Calculated properties

Al6Se5S (P3m1), at 1.5 GPa
functional: PET-OMat-S+D3(BJ) (machine-learned potential)
volume per atom: 22.9 Å³ per atom

TaTi₃C₂Ge₂ (Pmm2), +1.6% uniaxial deformation along [001]
functional: DFT-r2SCAN
reflectance (589 nm): 46.55 %
index of refraction n for 589 nm light: 3.608
Im(ñ) at 589 nm: 2.401
index of refraction n for 193 nm light: 1.587
Im(ñ) at 193 nm: 2.404

RbKCuAs (P2₁/m)
functional: DFT-HSE06
remark: doubtful
reciprocal of the direction-averaged inverse hole effective mass: 2.421 m0

MgY₂Ag (Amm2)
functional: DFT-HSE06
remark: doubtful: it includes the strain energy of another functional's geometry
energy per atom referenced to the P4/mmm structure: 113.2 meV/atom

BaSr₃Zr₄O₁₂ (Amm2)
functional: optB86b-vdW
remark: doubtful: it includes the strain energy of another functional's geometry
E_f: -3.57 eV/atom

Y₂Ag₄In₃ (P3̄m1)
functional: DFT-HSE06
remark: doubtful: it includes the strain energy of another functional's geometry
E_f: -0.35 eV/atom

beta-InSe (P6₃/mmc), +2% isotropic strain within the (0001) plane
functional: r2SCAN+D3(BJ)
volume per atom: 30.5 Å³ per atom

Ta₂CoCu (I4/mmm)
functional: DFT-r2SCAN
density of states N(E) averaged over approximately EF ± 0.2 eV: 0.814 states/eV per atom
modulus of rigidity (Hill average): 56.87 GPa
modulus of elasticity (Hill average): 156.3 GPa
elastic stiffness constant C11: 235.3 GPa
elastic stiffness constant C12: 213.0 GPa
elastic stiffness constant C13: 172.0 GPa

TiOF (P4₁2₁2), lattice parameters set to VOF values
functional: OFR2
largest atomic spin magnetic moment: 0.904 μ_B

C₆H₈B₂O₄ (P1̄), +1.2% isotropic strain within the (010) plane
functional: r2SCAN+D3(BJ)
conduction-band effective mass: 1.30 m0

Nb₁₁Mo (Cmmm)
functional: PET-OMat-S (machine-learned potential)
modulus of rigidity (Hill average): 13.93 GPa
modulus of elasticity (Hill average): 40.70 GPa
VRH Poisson's ratio: 0.461
polycrystalline longitudinal sound velocity: 4.760 km s⁻¹
transverse wave speed cT in a polycrystalline solid: 1.275 km s⁻¹
θD from elastic constants: 165.1 K

MgPb3Sn2S6 (P3m1), -1% biaxial strain in the (0001) plane
functional: SG4
volume per atom: 23.3 Å³ per atom

CsAlCl₂Br₂ (R3m)
functional: DFT-PBEsol
volume per atom: 29.7 Å³ per atom

C18H4F4N4O4 (P-1)
functional: MS1
remark: doubtful
conduction-band effective mass: 4.41 m0

ScInS2 (P63/mmc), -0.5% biaxial strain in the (10-10) plane
functional: DFT-HSE06
c-axis lattice parameter: 14.87 angstrom
volumetric mass density: 4.143 g cm⁻³
nearest-neighbor distance averaged over all atoms: 2.723 angstrom
shortest In nearest-neighbour distance: 3.140 angstrom
first-shell In bond distance (max.): 3.150 angstrom
out-of-plane strain normal to (101̄0): 0.292 %

orthorhombic BaSi₂
functional: DFT-r2SCAN
calculated lowest direct bandgap: 1.147 eV
experimental value: BaSi2 (Pnma): smallest direct gap 1.39 eV (film, 500 nm, 295 K, direct absorption edge from photocurrent spectrum)

Cu₁₀AlIn (P6̄2m)
functional: revTPSS
density of states N(E) averaged over approximately EF ± 0.4 eV: 0.280 states/eV per atom

Pt₄GeS₅ (R3̄m)
functional: DFT-r2SCAN
volumetric mass density: 10.39 g cm⁻³
nearest-neighbor distance averaged over all atoms: 2.514 angstrom
a-axis length: 3.606 angstrom
c-axis lattice parameter: 43.15 angstrom
⟨dNN⟩ (S site, 6-fold coordination): 2.531 angstrom

Au₂CdGeS₄ (Pmn2₁)
functional: PET-OMat-S (machine-learned potential)
E_f: -0.25 eV/atom

OsIn₃ (P4₂/mnm)
functional: DFT-r2SCAN
conduction-band effective mass: 0.58 m0

NbPt6Ga (P4/mmm)
functional: PET-OMat-S (machine-learned potential)
volume per atom: 15.7 Å³ per atom

In₄SeS (P3̄m1)
functional: r2SCAN+rVV10
density of states N(E) averaged over approximately EF ± 0.4 eV: 0.258 states/eV per atom

PdCo₇Ge₄ (P3̄m1)
functional: DFT-r2SCAN
remark: doubtful: it includes the strain energy of another functional's geometry
E_f: 0.03 eV/atom

Li₂Ba₂BiSb (Imma), +1% isotropic strain within the (001) plane
functional: MACE-MPA-0 (machine-learned potential)
volume per atom: 32.4 Å³ per atom